Q: What does RPBE give for CsRbCd2F6 [Fm-3m] (+2% uniaxial strain along [111], other dimensions held)?
A: The computed smallest direct gap is 3.323 eV.

Q: What does GW (G0W0@PBE) give for TiGeO<sub>4</sub> [Pmmm] (+2% [100] uniaxial strain)?
A: The computed smallest direct gap is 2.654 eV.

Q: What does PBE0@PBE give for NaCa<sub>4</sub>AsO<sub>3</sub> [P-6m2]?
A: The computed smallest direct gap is 2.410 eV.

Q: What does LDA give for Sr<sub>2</sub>BiTaO<sub>6</sub> [I4/m]?
A: The computed smallest direct gap is 2.476 eV.

Task: estimate the GW (G0W0@LDA) result for rock-salt PbSe [Fm-3m].
Answer: computed smallest direct gap 0.434 eV
When it is measured, the smallest direct gap is 0.29 eV (rocksalt, 300 K).

Q: What does PBE0@PBE give for BeZnO<sub>2</sub> [P3m1] (-0.5% [1-100] uniaxial strain)?
A: The computed smallest direct gap is 4.688 eV.

Task: estimate the PBE0@PBE result for ZrSnSe<sub>4</sub> [P-3m1].
Answer: computed smallest direct gap 2.241 eV

Task: estimate the HSE06@PBE result for CaSrHf<sub>2</sub>O<sub>6</sub> [P4/mmm] (external pressure of 5 GPa).
Answer: computed smallest direct gap 5.924 eV

Task: estimate the HSE06 result for SiGe [P3m1].
Answer: computed smallest direct gap 0.993 eV

Q: What does r²SCAN+rVV10 give for SnSSe [P3m1]?
A: The computed smallest direct gap is 1.168 eV.

Q: What does r2SCAN give for HfZr<sub>3</sub>O<sub>8</sub> [P-4m2] (+0.75% equibiaxial strain in (100))?
A: The computed smallest direct gap is 4.649 eV.

Task: estimate the PBEsol result for NaLaS2 [I41/amd] (started as Fdd2).
Answer: computed smallest direct gap 2.341 eV

Q: What does LAK give for ZrSi7C8 [P3m1]?
A: The computed smallest direct gap is 1.392 eV.

Q: What does PBE0 give for GeSn<sub>5</sub>N<sub>8</sub> [Pm]?
A: The computed smallest direct gap is 2.009 eV.

Q: What does LDA give for WSSe [P-6m2]?
A: The computed smallest direct gap is 1.525 eV.
Experiment gives WSSe (alloy, P63/mmc) an optical gap of 1.77 eV (1 layer, micro-photoluminescence peak).

Q: What does HSE06@PBE give for Li<sub>3</sub>NbS<sub>4</sub> [P-43m] (biaxially strained by +2.25% in the (001) plane, cell otherwise fixed)?
A: The computed smallest direct gap is 4.348 eV.

Task: estimate the GW (G0W0@PBE) result for InGaN<sub>2</sub> [P-4m2] (-0.5% equibiaxial strain in (001)).
Answer: computed smallest direct gap 0.904 eV
In the lab, In0.5Ga0.5N (alloy, wurtzite, P63mc) shows a band gap of 1.75 eV (film, 295 K, optical absorption).

Q: What does revTPSS give for Sc<sub>2</sub>ZnO<sub>4</sub> spinel?
A: The computed smallest direct gap is 3.041 eV.

Task: estimate the PBE result for PtHgO2 [P21/c].
Answer: computed smallest direct gap 0.939 eV

Task: estimate the HSE06@PBE result for Pb<sub>5</sub>Ge<sub>3</sub>O<sub>8</sub> [Cm] (external pressure of 1 GPa).
Answer: computed smallest direct gap 1.961 eV

Task: estimate the r²SCAN+SOC result for Li4AgCuAs2 [R3m].
Answer: computed smallest direct gap 0.254 eV

Task: estimate the HSE06@PBE result for 4H-silicon carbide (under 12 GPa pressure, initially P63mc polymorph no. 1).
Answer: computed smallest direct gap 4.451 eV
As measured, SiC (3C, F-43m) at ambient pressure has a smallest direct gap of 6.0 eV (298 K).

Q: What does PBE give for BiScO<sub>3</sub> (bismuth scandate) [R3m] (external pressure of 2.5 GPa)?
A: The computed smallest direct gap is 3.340 eV.

Task: estimate the LDA result for Ge<sub>3</sub>TiO<sub>8</sub> [C2/m].
Answer: computed smallest direct gap 1.704 eV